We ran rigid-ion Morse (force field) on spinel CoCr2O4 (remark: not the ground state) and found that its cell volume per atom is 11 Å³/atom. Measurements on it find a volume of 10.34 Å³/atom (diffraction).
We ran r2SCAN meta-GGA on MgIr2Pb2 (space group Pmmn, orthorhombic) and found that its density is 13.41 g/cm3, its mean nearest-neighbor separation is 2.771 angstrom, its unit-cell edge length a is 4.453 angstrom, its unit cell dimension b is 4.548 angstrom, its c is 10.06 angstrom and its average distance from the Pb site to its first coordination shell is 2.978 angstrom.
We ran SevenNet-0+D3(BJ) (machine-learned potential) on HfPtO4 (space group Cmmm) (started as P2/m) and found that its cell volume per atom is 12 Å³/atom.
We ran r2SCAN meta-GGA on Sc4SbTeSeS (space group P2/m, monoclinic) and found that its DOS within ~0.2 eV of EF is 0.488 states/eV per atom.
When IrAgCu2Ga4 (space group P3m1) is calculated with DFT-LDA, the DOS within ~0.2 eV of EF is 0.229 states/eV per atom.
When Hg4MgSe4Te (space group Imm2, orthorhombic) is calculated with r2SCAN meta-GGA, the computed energy gap is 0.0 eV.
When AuAg2In2 (space group I4mm) is calculated with HSE06 hybrid DFT, the computed energy gap is 0.0 eV.
When MgMnCoPt (space group P-42m, tetragonal) is calculated with r2SCAN meta-GGA, the DOS within ~0.4 eV of EF is 0.621 states/eV per atom, the spin polarisation in the vicinity of the Fermi level is -37.65 % and the maximum atom-resolved spin moment is 3.736 Bohr magnetons.
When Mo2Re2S7Se (space group P3m1, trigonal) (at a pressure of 1 GPa) is calculated with HSE06+D3(BJ), the cell volume per atom is 17 Å³/atom.
We ran r2SCAN meta-GGA on Sr2Ca4SeTe5 (space group C2/m) (-1% uniaxial strain along [010]) and found that its direction-averaged hole mass mh (harmonic mean) is 0.376 m_0, its energy relative to the unstrained structure is 0.640 meV/atom and its σ (uniaxial, tension positive) is -0.583 GPa.
When Nb2MnSe4 (space group C2/m, monoclinic) (AFM stacking of FM (010) layers) is calculated with GGA-PBEsol, the magnetization M is 0.0 μB per atom.
When As2S3 (space group P-1, triclinic) (+0.5% strain applied along the [010] axis) is calculated with HSE06+D3, the cell volume per atom is 26 Å³/atom. In the lab, unstrained As2S3 (P-1) shows a volume of 24.42 Å³/atom (diffraction).
When NbCo3NiAg (space group Cm, monoclinic) (42% unlike-species pairs, Cm ordering) is calculated with MACE-MPA-0 (machine-learned potential), the bulk modulus K is 200 GPa.
We ran r2SCAN meta-GGA on Ba3Cu6SiGe2 (space group C2/m, monoclinic) (under biaxial strain of +2.25% in the (001) plane) and found that its unit-cell edge length a is 7.474 angstrom, its unit cell dimension b is 12.94 angstrom, its c is 6.123 angstrom, its density is 5.932 g/cm3, its mean nearest-neighbor separation is 2.644 angstrom and its minimum first-shell distance around Ba is 3.122 angstrom.
We ran N12 on Ca2BiInS5 (space group Cmc2_1, orthorhombic) and found that its computed smallest direct gap is 1.983 eV.
When NbGe2 (space group I4/mmm, tetragonal) ((001) plane strained biaxially by +1.5%, remaining dimensions unchanged) is calculated with r2SCAN meta-GGA, the DOS within ~0.2 eV of EF is 0.309 states/eV per atom, the average band velocity magnitude at EF is 7.227 10⁵ m/s, the energy relative to the unstrained structure is 8.041 meV/atom and the direction-averaged in-plane stress σip (positive for tension) is 5.046 GPa.